First-principles data

According to DFT (LDA), TaRuRhNi in Pmmm has a density of electronic states g(E) within roughly 0.2 eV on either side of the Fermi level of 0.856 states/eV per atom and a ⟨v_F⟩ of 3.509 10⁵ m/s.

At the CHGNet 0.3.0 (machine-learned potential) level, hexagonal AuBa2Cu in P63/mmc (-0.75% [1-100] uniaxial strain) shows a softest optical mode frequency at q = 0 (negative if unstable) of 11.19 cm^-1.

According to r²SCAN+D3(BJ), monoclinic Ga5InSe3Te3 in Cm has a hole conductivity effective mass (directional harmonic mean) of 0.421 m_e.

At the DFT (LDA) level, Ti3Mo5 in P-4m2 shows a density of electronic states g(E) within roughly 0.2 eV on either side of the Fermi level of 1.206 states/eV per atom.

At the PET-OMAD-S (machine-learned potential) level, monoclinic SbTe5 in P2/m shows an E_form of -0.04 eV per atom.

According to rVV10, InB2N2P in P3m1 has a softest optical mode frequency at q = 0 (negative if unstable) of -68.61 cm^-1.

At the WC level, hexagonal Au3Pt in P-6m2 shows a density of electronic states g(E) within roughly 0.2 eV on either side of the Fermi level of 0.378 states/eV per atom and a ⟨v_F⟩ of 9.003 10⁵ m/s.

At the PET-OMat-S+D3(BJ) (machine-learned potential) level, orthorhombic Hg2InKSe4 in I222 shows a compression modulus of 21 GPa.

At the DFT-PBEsol level, hexagonal Ba3InN3 in P63/m shows a mean atomic volume of 23.2 A^3/atom.

At the PET-OMat-S (machine-learned potential) level, tetragonal Ba2FO3Sc in P4/nmm (uniaxial [001] strain of -2.4%, laterally clamped) (remark: without LO-TO splitting) shows a highest phonon wavenumber at q = 0 (without LO–TO splitting) of 595 cm^-1.

At the DFT-PBEsol level, monoclinic BiGa2Sb5Sn2Zn2 in C2 shows a compression modulus of 47 GPa.

According to DFT (r2SCAN), monoclinic strontium dialuminate (SrAl4O7) in C2/c ((001) plane strained biaxially by -1%) has a mean atomic volume of 12.9 A^3/atom. Experiment gives unstrained SrAl4O7 (C2/c) a volume of 13.03 Å³/atom (diffraction).

At the PET-OMAD-S (machine-learned potential) level, tetragonal Al2MgSe4 in I-42m ((001) plane strained biaxially by -1.5%) shows a ΔE vs. the undeformed cell of 2.888 meV per atom and a mean in-plane stress σ_∥ (positive = tensile) of -1.275 GPa.

According to evGW0@r²SCAN, monoclinic ordered Cd0.75Hg0.25S0.25Te0.75 in Pm has a calculated band gap E_g of 0.82 eV.

At the DFT-PBEsol level, AuSnAs in P3m1 shows an E_form of -0.06 eV per atom.

According to PBEsol on HSE06 bands + spin-orbit coupling, tetragonal B3N2P in I-4m2 (-2.4% [110] uniaxial strain) (remark: doubtful) has a μ_p (∥ stress, 300 K) of 231.3 cm²/(V s).

According to SevenNet-0 (machine-learned potential), hexagonal N2SSbZr4 in P-6m2 has an E_form of -1.37 eV per atom.

At the PET-OMat-S (machine-learned potential) level, rhombohedral BiInO6SbSc in R3 (at 2 GPa) shows a mean atomic volume of 14.4 A^3/atom.

At the r²SCAN+D3(BJ) level, monoclinic ordered MgBr0.5I1.5 in Pm (-1.5% [010] uniaxial strain) (remark: without LO-TO splitting) shows a highest phonon wavenumber at q = 0 (without LO–TO splitting) of 277 cm^-1.

According to SevenNet-l3i5 (machine-learned potential), tetragonal ReTa5 in P4/mmm has a VRH shear modulus G of 24.73 GPa, a Hill-averaged Young's modulus of 71.51 GPa, a C11 of 273.6 GPa, a C12 of 204.2 GPa, a C13 of 185.9 GPa and a C33 of 271.3 GPa.

At the DFT-PBEsol level, tetragonal Ge2Rh2Sc in I4/mmm shows a density of electronic states g(E) within roughly 0.4 eV on either side of the Fermi level of 0.485 states/eV per atom.

According to revPBE0, Ga3B2As5 in Imm2 has a calculated band gap E_g of 1.98 eV.

According to DFT-PBEsol, rhombohedral Mn3Nb2Si in R-3m has a density of electronic states g(E) within roughly 0.2 eV on either side of the Fermi level of 1.044 states/eV per atom, a spin polarization near the Fermi level of 48.59 %, a VRH shear modulus G of 105.9 GPa, a Hill-averaged Young's modulus of 276.8 GPa, a C11 of 372.9 GPa and a C12 of 190.4 GPa.

At the hybrid DFT (HSE06) level, NiS6F2 in C2/m shows a calculated min. direct gap of 2.920 eV.

According to SevenNet-0 (machine-learned potential), monoclinic ordered SrZr0.5Ti0.5O3 in C2/m has a VRH shear modulus G of 70.26 GPa, a Hill-averaged Young's modulus of 183.5 GPa, a ν_VRH of 0.306, a polycrystalline longitudinal sound velocity of 7.002 km s⁻¹, an isotropic aggregate V_S of 3.705 km s⁻¹ and a θ_D^el of 520.2 K.

According to MACE-MPA-0 (machine-learned potential), tetragonal In4IrPd3 in P4/mmm (remark: doubtful: it relaxed to a cell whose proportions differ from the given one's by over 8%) has a VRH shear modulus G of 23.89 GPa, a Hill-averaged Young's modulus of 67.23 GPa, a C11 of 134.5 GPa, a C12 of 111.4 GPa, a C13 of 117.2 GPa and a C33 of 125.0 GPa.

At the DFT (r2SCAN) level, α-zinc pyrovanadate in C2/c (-0.5% [001] uniaxial strain) shows a lattice constant a of 7.470 Å, a b-axis length of 8.281 Å, a length of lattice vector c of 10.05 Å, a density of 3.958 g cm⁻³, an average nearest-neighbor distance of 1.740 Å and a minimum distance from Zn to its nearest neighbors of 1.941 Å. In the lab, Zn2V2O7 (alpha, monoclinic, C2/c) shows a = 7.428, b = 8.329, c = 10.089 Å (300 K, powder XRD, on the paper's own axes).

At the GW (G0W0 from LDA) level, Zr3GeO8 in P-43m (on the lattice of Zr3SnO8) shows a calculated min. direct gap of 5.553 eV.

According to AM05, monoclinic Al2Ir in C2/m has a density of electronic states g(E) within roughly 0.2 eV on either side of the Fermi level of 0.380 states/eV per atom.

At the SevenNet-l3i5 (machine-learned potential) level, rhombohedral Al9LaY2 in R-3m shows a compression modulus of 71 GPa.

According to DFT-PBEsol, triclinic ordered Cs1.5Rb0.5PdTe0.5Se1.5 in P1 has a hole conductivity effective mass (directional harmonic mean) of 1.115 m_e, a VRH shear modulus G of 9.54 GPa, a Hill-averaged Young's modulus of 25.60 GPa, a highest Γ-point phonon frequency of the simulation cell of 223.8 cm^-1, an enthalpy of mixing ΔH_mix from the C2 end members Cs3RbPd2Te4 and Cs3RbPd2Se4 of 8.268 meV per atom and a ν_VRH of 0.341.

At the hybrid DFT (HSE06) level, cubic MoNbW2 in F-43m (remark: without LO-TO splitting) shows a highest phonon wavenumber at q = 0 (without LO–TO splitting) of 259 cm^-1.